Calculated properties

formula & symmetry & case & measured & theory & remark & result \\
\hline
Co$_8$Ta$_3$Ti & No. 156 & -0.75% uniaxial strain along [0001] & - & DFT-LDA & - & volume 11.7 Å³/atom \\
NbVCSi & P4/mmm & - & - & MACE-MPA-0 (machine-learned potential) & without LO-TO splitting & highest zone-center phonon 484 cm-1 \\
AlLiO$_2$ & No. 156 & - & AlLiO2 (P41212): volume 10.52 Å³/atom (diffraction) & DFT-LDA & - & volume 9.4 Å³/atom \\
In2GaAlO6 & P-6m2 & +2.4% uniaxial strain along [0001] & - & HSE06@PBE & - & theoretical band gap 3.36 eV \\
4H-ZnS & - & - & - & PET-OMat-S+D3(BJ) (machine-learned potential) & - & lowest optical phonon at the zone centre (negative if imaginary) 56.41 cm⁻¹ \\
Bi4P2Te5Se & P3m1 & +2% biaxial strain in the (10-10) plane & - & optB88-vdW & - & energy relative to the unstrained cell 5.024 meV/atom; mean in-plane stress, positive in tension 1.272 GPa \\
HfSi$_5$N$_8$ & No. 6 & - & - & GFN1-xTB (tight binding) & - & hole mass (harmonic mean over directions) 2.499 m_e; shear modulus (Hill average) 54.57 GPa; Young's modulus (Hill average) 147.3 GPa; Poisson's ratio (Hill average) 0.349; longitudinal speed of sound in a polycrystal 7.450 km/s \\
PbSi$_4$CGe$_4$ & No. 160 & - & - & MS2 & doubtful: it includes the strain energy of another functional's geometry & formation energy 0.47 eV/atom \\
FeCu$_6$GeS$_8$ & No. 216 & at 20 GPa & - & GGA-PBEsol & doubtful & largest spin moment on one atom 0.461 μB \\
WMoSe4 & P-6m2 & -0.75% biaxial strain in the (0001) plane & unstrained WMoSe4 (alloy, P63/mmc): smallest direct gap 1.56 eV (optical absorption at room temperature) & GW (G₀W₀@PBEsol) & - & theoretical smallest direct gap 1.838 eV \\
Cd$_2$RbKO$_3$ & No. 166 & - & - & MACE-MPA-0 (machine-learned potential) & without LO-TO splitting & highest zone-center phonon 644 cm-1 \\
rocksalt KI & - & at 8 GPa & KI (rocksalt, Fm-3m) at ambient pressure: band gap 6.0 eV & GW (G₀W₀@PBE) & - & theoretical smallest direct gap 6.677 eV \\
HfTiZr2O8 & I-42m & +0.75% biaxial strain in the (001) plane & - & B3LYP & - & theoretical smallest direct gap 5.488 eV \\
InAlO3 & R3c & - & - & GGA-PBEsol & - & electron effective mass 0.28 m_e \\
rutile ZnF$_2$ & No. 136 & - & volume 11.56 Å³/atom (293 K, diffraction) & PBE+U & - & volume 11.6 Å³/atom \\
PtSn$_2$ZrSe$_8$ & - & sheet, +2.25% biaxial strain in its plane & - & PBE0@PBE & - & theoretical smallest direct gap 1.617 eV \\
ordered Ga$_{0.8}$Al$_{0.2}$P & No. 8 & +2% biaxial strain in the (001) plane, other dimensions held & - & GGA-PBE & - & theoretical band gap 1.43 eV \\
ordered Hf$_{0.5}$Zr$_{0.5}$N & No. 187 & -0.5% uniaxial strain along [1-100] & - & GGA-PBE & doubtful & mean Fermi velocity 4.616 10⁵ m/s \\
K2BrI & P4/mmm & +4.5% shear strain between [100] and [001] & - & GGA-PBE & - & static dielectric constant 12.9 \\
AlScYN$_3$ & No. 44 & - & - & GGA-PBEsol & - & longest distance from Sc to its first shell of neighbours 2.322 Å \\
Ga3N2Sb & P63mc & - & - & GGA-PBE & - & density of states within about 0.4 eV of the Fermi level 0.196 states/eV per atom \\
TaW & Pm-3m & - & - & r²SCAN & - & elastic constant C44 56.11 GPa; Poisson's ratio (Hill average) 0.382; longitudinal speed of sound in a polycrystal 4.380 km/s; transverse speed of sound in a polycrystal 1.912 km/s; elastic Debye temperature 250.7 K \\
WVSe$_4$ & - & sheet, +2% biaxial strain in its plane & - & GGA-PBEsol & - & work function 5.43 eV \\
vacancy-ordered double perovskite Cs$_2$TeI$_6$ & - & - & - & r²SCAN & - & volume 46.7 Å³/atom \\
TiSiC$_2$ & No. 160 & +2% biaxial strain in the (0001) plane, other dimensions held & - & GGA-PBEsol & - & mean distance to the nearest neighbour 1.949 Å; shortest distance from Ti to its first shell of neighbours 2.015 Å; longest distance from Ti to its first shell of neighbours 2.079 Å \\
FeNi2Pt & Pmmm & - & - & GGA-PBE & - & volume 12.5 Å³/atom \\
WTi$_4$CN$_4$ & No. 156 & - & - & PET-OMat-S (machine-learned potential) & - & bulk modulus 266 GPa \\
Sb$_2$GaP$_3$ & No. 156 & - & - & SCAN & - & theoretical smallest direct gap 0.723 eV \\
TaVSe$_4$ & No. 187 & - & - & GGA-PBE & - & magnetic moment 0.16 μB/atom \\
Ta$_2$Al$_2$Pb$_3$BaO$_{12}$ & No. 107 & - & - & GGA-PBEsol & doubtful & electron effective mass 0.41 m_e \\
AuPt & No. 123 & - & - & GGA-PBE & - & lowest optical phonon at the zone centre (negative if imaginary) 94.54 cm⁻¹ \\
ordered SnS$_{0.5}$Se$_{0.5}$ & No. 166 & R-3m order with 50% unlike pairs & - & PET-OMAD-S (machine-learned potential) & - & volume 24.9 Å³/atom \\